Computed values

formula & space group & case & method & remark & result & observed \\
\hline
Sr5N2Se2 & No. 12 & -3% (001) biaxial strain & DFT-r2SCAN & - & mean electron mass 0.29 m_e & - \\
CuMoFe2Pt4 & P4/mmm & +1.5% biaxial strain in the (001) plane & DFT-r2SCAN & - & computed band gap 0.00 eV & - \\
Rb2SrCdAs2 & No. 115 & - & WC & - & hole mass (harmonic mean over directions) 0.868 m_e & - \\
Nb8Cr & I4/mmm & - & DFT (LDA) & - & volume 16.4 Å³/atom & - \\
Mo7Co & Im-3m & - & DFT-HSE06 & - & energy of formation 0.06 eV/atom & - \\
Cu2HgSnSeTe3 & No. 8 & - & DFT-HSE06 & doubtful & computed smallest direct gap 0.332 eV & - \\
A15 V3Au & No. 223 & -0.75% (111) biaxial strain & optB88-vdW & - & density of states within about 0.2 eV of the Fermi level 1.767 states/eV per atom & - \\
NbIrGe & No. 111 & - & PET-OMat-S (machine-learned potential) & - & shear modulus (Hill average) 61.42 GPa; Young's modulus (Hill average) 164.3 GPa; elastic constant C11 245.2 GPa; elastic constant C12 130.6 GPa; elastic constant C13 128.4 GPa; elastic constant C33 251.9 GPa & - \\
Ca2Lu3ScO8 & No. 8 & - & r2SCANh & - & volume 12.9 Å³/atom & - \\
MgSc2SiO6 & No. 187 & - & TASK & - & computed smallest direct gap 3.893 eV & - \\
Mn2FePtPd2 & No. 99 & uniaxially strained by +3% along [110] & r2SCAN+rVV10 & not the ground state & volume 14.6 Å³/atom & - \\
Ni3Co4Al & No. 123 & - & rev-vdW-DF2+SOC & - & density of states within about 0.2 eV of the Fermi level 1.185 states/eV per atom; largest spin moment on one atom 1.525 μB; largest orbital moment on one atom, in size 0.082 μB & - \\
NaGaS2 & No. 122 & - & DFT-HSE06 & - & mean electron mass 0.29 m_e & - \\
LaY3As4 & Cmmm & - & DFT-r2SCAN & - & lattice constant a 8.375 Å; lattice constant b 11.84 Å; lattice constant c 4.189 Å; density 5.639 g/cm³; mean distance to the nearest neighbour 2.935 Å & - \\
Ba2LuRuO6 & Fm-3m & started as R-3 & DFT-r2SCAN & not the ground state & volume 14.3 Å³/atom & volume = 14.15 Å³/atom (diffraction) \\
Na3CrH6 & No. 12 & -0.5% (001) biaxial strain & DFT-r2SCAN & - & largest spin moment on one atom 2.979 μB; median energy of the optical transitions 6.774 eV; energy relative to the unstrained cell 0.138 meV/atom; mean in-plane stress, positive in tension -0.337 GPa & - \\